Simulation summary

crystal & space group & system & functional & remark & result & lab value \\
\hline
orthorhombic YCuOS & Pmm2 & at 5 GPa & MACE-MPA-0 (machine-learned potential) & - & average volume per atom 16 Å3/atom & - \\
Fe & I4/mmm & -1.2% uniaxial strain along [001] & EAM (force field) & - & average volume per atom 12 Å3/atom & unstrained Fe (Im-3m): volume 11.64 Å³/atom (10 K, diffraction) \\
cubic Na & Im$\bar{3}$m & - & PBE & - & incompressibility 8 GPa & bulk modulus 6.8 GPa (experimental value quoted from Kittel's table) \\
hexagonal BAs & P6$_{3}$/mmc & - & rev-vdW-DF2 & without LO-TO splitting & highest Γ-point phonon frequency 817 cm⁻¹ & BAs (zinc blende, F-43m): highest zone-centre phonon 698 cm⁻¹ (single crystal, 294 K, Raman spectroscopy) \\